First-principles data

formula & symmetry & system & theory & remark & result & measured \\
\hline
IrPdCuAl & F-43m & +0.5% uniaxial strain along [110] & hybrid DFT (HSE06) & - & computed band gap 0.00 eV & - \\
SnSrSeO6 & P312 & - & r²SCAN+D3(BJ) & - & static dielectric constant 9.5 & - \\
ZnMn3S2Te2 & Pm & +2.4% shear deformation between [001] and [010] & hybrid DFT (HSE06) & - & mean distance to the closest neighbouring atom 2.480 angstrom; minimum first-shell distance around Te 2.616 angstrom; first-shell Te bond distance (max.) 2.778 angstrom & - \\
RhSn2 & Fm-3m & +2% biaxial strain in the (001) plane, other dimensions held & DFT (r2SCAN) & - & wavenumber of the lowest-lying optical phonon at the Brillouin zone centre (negative if imaginary) 124.7 cm⁻¹ & - \\
Hf3Ge3N8 & R-3m & (11-20)-plane biaxial strain: +3% & r²SCAN+D3(BJ)-ATM & without LO-TO splitting & maximum zone-center phonon frequency (no LO-TO splitting) 834 cm⁻¹ & - \\
Zn2CdMgS4 & I-42m & - & BLYP & - & conduction-band effective mass 0.18 m0 & - \\
Mg2ScZn & P4mm & - & r²SCAN+SOC & doubtful & average Fermi velocity 4.209 10⁵ m/s & - \\
SnMoTa3P3 & Amm2 & - & DFT (r2SCAN) & - & ΔHf -0.53 eV/atom & - \\
CdBaSr2 & P4mm & - & SevenNet-0 (machine-learned potential) & - & wavenumber of the lowest-lying optical phonon at the Brillouin zone centre (negative if imaginary) 32.95 cm⁻¹ & - \\
AlLi2H5 & P4/mmm & - & DFT-PBEsol & - & ΔHf -0.12 eV/atom & - \\
Pb2AsI & R-3m & - & hybrid DFT (HSE06) & - & computed band gap 0.00 eV & - \\
AgBa2N & R3m & - & r²SCAN-L & - & conduction-band effective mass 0.27 m0 & - \\
TiLi2N2 & P-3m1 & uniaxial [1-100] strain of +2.4%, laterally clamped & LDA+U & - & total energy per atom referenced to zero strain 5.878 meV/atom; stress along the uniaxial loading direction (positive for tension) 9.091 GPa & - \\
chalcopyrite AlCuS2 & I-42d & at p = 4 GPa & DFT-PBEsol & without LO-TO splitting & maximum zone-center phonon frequency (no LO-TO splitting) 462 cm⁻¹ & AlCuS2 (I-42d) at ambient pressure: highest zone-centre phonon 446 cm⁻¹ (single crystal, 300 K, Raman scattering) \\
Mg2CuAlSe4 & I-42m & - & SOGGA & - & average volume per atom 23.5 Å³ per atom & - \\
Hf3TiRh2 & P4mm & - & DFT (r2SCAN) & without LO-TO splitting & maximum zone-center phonon frequency (no LO-TO splitting) 264 cm⁻¹ & - \\
CsCl-type AuCs & - & - & DFT (r2SCAN) & - & computed minimum direct band gap 1.874 eV & - \\
LaH2I & R-3m & - & DFT (LDA) & - & ΔHf -1.18 eV/atom & - \\
PtK4P2S8 & P-1 & - & B3LYP & - & ΘD (elastic) 143.0 K & - \\
Nb4ZnGeC2 & P-6m2 & on the lattice of Nb4AlGeC2 & SG4 & - & DOS within ~0.2 eV of EF 0.434 states/eV per atom & - \\
SiGe & R-3m & (11-20)-plane biaxial strain: +1% & DFT (r2SCAN) & - & wavenumber of the lowest-lying optical phonon at the Brillouin zone centre (negative if imaginary) 60.78 cm⁻¹ & - \\
Ni2YP2 & P-3m1 & fixed ScNi2P2 cell & DFT-PBEsol & - & DOS within ~0.2 eV of EF 0.650 states/eV per atom; polarization-averaged intraband plasma energy 4.854 eV; in-plane Drude plasma frequency 4.794 eV; unscreened plasma frequency along c 4.972 eV; product of resistivity and electron mean free path, averaged over directions 10.91 10⁻¹⁶ Ω m²; resistivity–mean free path product in the basal plane 11.43 10⁻¹⁶ Ω m² & - \\
C15 Cr2Ti & - & +3.38% shear deformation between [001] and [110] & DFT-PBEsol & - & wavenumber of the lowest-lying optical phonon at the Brillouin zone centre (negative if imaginary) 232.0 cm⁻¹ & - \\
Ni2ZrSr & P4/mmm & - & DFT-PBEsol & - & bulk modulus B0 75 GPa & - \\
GaInSe2 & P3m1 & at p = 1 GPa & rVV10 & - & wavenumber of the lowest-lying optical phonon at the Brillouin zone centre (negative if imaginary) 22.85 cm⁻¹ & - \\
MgSr2Sb2 & Cmc21 & - & AM05 & - & hole conductivity effective mass (directional harmonic mean) 0.607 m0; arithmetic mean of the Voigt and Reuss shear moduli 19.58 GPa; Young's modulus (Voigt–Reuss–Hill average) 49.03 GPa; Hill-averaged Poisson ratio 0.252; longitudinal sound velocity vl (polycrystalline) 3.675 km/s & - \\
MoTa2Si & Ama2 & - & DFT (r2SCAN) & - & average volume per atom 15.8 Å³ per atom & - \\
LuInB2O6 & R-3 & - & MS1 & - & hole conductivity effective mass (directional harmonic mean) 1.509 m0; LuBO3–InBO3 mixing energy (R-3c endmembers as reference) -0.462 meV/atom & - \\
CaFeS2O8 & C2/m & - & hybrid DFT (HSE06) & - & ⟨dNN⟩ (Fe site, 6-fold coordination) 2.147 angstrom & - \\
CuAuRb2Te2 & C2/m & - & DFT (r2SCAN) & - & average volume per atom 39.3 Å³ per atom & - \\
L12 FeNi3 & - & - & hybrid DFT (HSE06) & - & DOS within ~0.4 eV of EF 0.219 states/eV per atom; spin polarization near the Fermi level -0.80 %; highest spin magnetic moment among all atomic sites 3.567 Bohr magnetons & ordered moment 2.99 μB (Cu3Au type, for Fe, ordered state) \\
CuNa2AsS4 & I-42m & - & MACE-MPA-0 (machine-learned potential) & doubtful: the cell is unstable against strain in DFT & arithmetic mean of the Voigt and Reuss shear moduli 7.02 GPa; Young's modulus (Voigt–Reuss–Hill average) 19.74 GPa; elastic stiffness constant C11 42.05 GPa; elastic stiffness constant C12 30.23 GPa; elastic stiffness constant C13 27.59 GPa; elastic stiffness constant C33 60.48 GPa & - \\